First-principles data

DFT-LDA run on AlAgCsF₆ (C2) finished: volume = 17.4 Å³ per atom [experimental value: AlAgCsF6 (Pnma): volume = 15.37 Å³/atom (diffraction)]
hybrid DFT (HSE06) run on Ag3AuTeSe (R3), +0.8% biaxial strain in the (0001) plane (remark: without LO-TO splitting) finished: highest optical phonon frequency at Γ = 203 cm⁻¹
hybrid DFT (HSE06) run on Sc2TiZnC (P4/mmm) finished: K0 = 118 GPa
DFT (PBEsol) run on GaAu₂Ti₃ (P4/mmm), at the lattice parameters of Ti₃Pt₂Ga (remark: doubtful) finished: Drude plasma frequency for light polarized along c = 3.227 eV
DFT (r2SCAN) run on Zn₂Ni₃Y (P6/mmm) finished: N(E) within ~0.2 eV of EF = 0.469 states/eV per atom
PET-OMat-S (machine-learned potential) run on BeZnTe2 (P-4m2), +1.6% uniaxial strain along [110] finished: directionally averaged lattice thermal conductivity κL at 300 K = 16.66 W m⁻¹ K⁻¹, κph(300 K) perpendicular to the c axis = 17.74 W m⁻¹ K⁻¹, c-axis κ_lat at 300 K = 14.51 W m⁻¹ K⁻¹, directionally averaged lattice thermal conductivity at 300 K without isotope scattering = 18.04 W m⁻¹ K⁻¹
PET-OMAD-S (machine-learned potential) run on zinc-blende ZnS (F-43m) finished: directionally averaged lattice thermal conductivity κL at 300 K = 43.66 W m⁻¹ K⁻¹, directionally averaged lattice thermal conductivity at 300 K without isotope scattering = 51.12 W m⁻¹ K⁻¹ [experimental value: thermal conductivity = 0.264 W/(cm K) (zincblende, 273 K)]
DFT (PBEsol) run on Ag2La2ON3 (Pm) finished: θD from the mean sound velocity = 349.6 K